Computed values

* PdTiF6 (space group R-3): r²SCAN atomic volume 13.5 Å³/atom
* beta-KBH4: r²SCAN atomic volume 12.0 Å³/atom; vs lab value: volume = 12.01 Å³/atom (diffraction)
* Al2SbP (space group P-4m2): HSE06 atomic volume 24.6 Å³/atom
* Y3NiGe2 (space group Pnma): r2SCAN+rVV10 atomic volume 22.1 Å³/atom
* SrCoRuO5 (space group C2/c): r2SCAN+U atomic volume 12.9 Å³/atom
* Sr3Al2Si2 (space group Immm): r²SCAN atomic volume 28.0 Å³/atom; vs lab value: volume = 26.64 Å³/atom (diffraction)
* Pd2InO4 (space group I41/a): r²SCAN atomic volume 11.3 Å³/atom
* Li2Dy3Ga9 (space group Immm): r²SCAN atomic volume 18.2 Å³/atom
* D022 TiAl3 (space group I4/mmm): r²SCAN atomic volume 15.7 Å³/atom
* Hf7B4C4 (space group Immm): r²SCAN atomic volume 12.2 Å³/atom
* Sc3SeS2 (space group Immm): r²SCAN atomic volume 18.6 Å³/atom
* Mg4Te3Se (space group Pmn21): r2SCAN+rVV10 atomic volume 31.4 Å³/atom
* Ti4V3 (space group R-3m): r²SCAN atomic volume 16.2 Å³/atom
* Pd2SbTe (space group P-6m2): r²SCAN atomic volume 21.3 Å³/atom
* LaNiP (space group P6_3/mmc): r²SCAN atomic volume 19.2 Å³/atom
* La2N (space group R-3m): r²SCAN atomic volume 26.6 Å³/atom
* Nb3AuZn (space group P2_13): r²SCAN atomic volume 16.9 Å³/atom
* defect chalcopyrite CdIn2Se4: r2SCAN+rVV10 atomic volume 28.6 Å³/atom
* La3Pd4Zn4 (space group Immm): r²SCAN atomic volume 20.5 Å³/atom
* SmGaSb2 (space group C222_1): r²SCAN atomic volume 26.3 Å³/atom; vs lab value: volume = 25.77 Å³/atom (295 K, diffraction)
* stannite Cu2ZnSiTe4 (space group I-42m): r²SCAN atomic volume 26.6 Å³/atom
* Cu2HgIn2 (space group P4/mbm): r²SCAN atomic volume 18.6 Å³/atom
* NpPd7 (space group Fm-3m): r²SCAN atomic volume 16.1 Å³/atom
* joegoldsteinite (MnCr2S4): r²SCAN atomic volume 18.4 Å³/atom; vs lab value: volume = 18.45 Å³/atom (diffraction)